Calculations on CoMnV4O12 (C2, No. 5) with r²SCAN+U yield a total magnetic moment per atom of 0.44 μ_B/atom.
With r²SCAN, we obtain for hR24-tungsten triboride a D_calc of 9.82 g/cc, an energy relative to the most stable decomposition products of -23 meV per atom, an atomization energy per atom of 6.95 eV per atom and a N(E_F) of 0.09 per eV per atom.
With HSE, we obtain for BaMgSn2O6 (P4/mmm, No. 123) a computed VBM–CBM gap of 2.94 eV.
With r²SCAN, we obtain for SrCa3Pt(120) (Cmmm, No. 65) an E_surf of 0.52 J/m².
Calculations on MgAl2Te2S2 (R-3m, No. 166) with r²SCAN+rVV10 yield an E_form of -1.04 eV per atom.
With r²SCAN, we obtain for CsCl-type YSb (Pm-3m) a volume of 27.5 Å³/atom. When YSb (Fm-3m) is measured, the volume is 29.28 Å³/atom (diffraction).
Calculations on Be2PN3 (Cmc21, No. 36) with r²SCAN+rVV10 yield a total magnetic moment per atom of 0.00 μ_B/atom.
Calculations on Ni2V4O9 (Cc, No. 9) with r²SCAN+U+rVV10 yield an E_form of -2.15 eV per atom.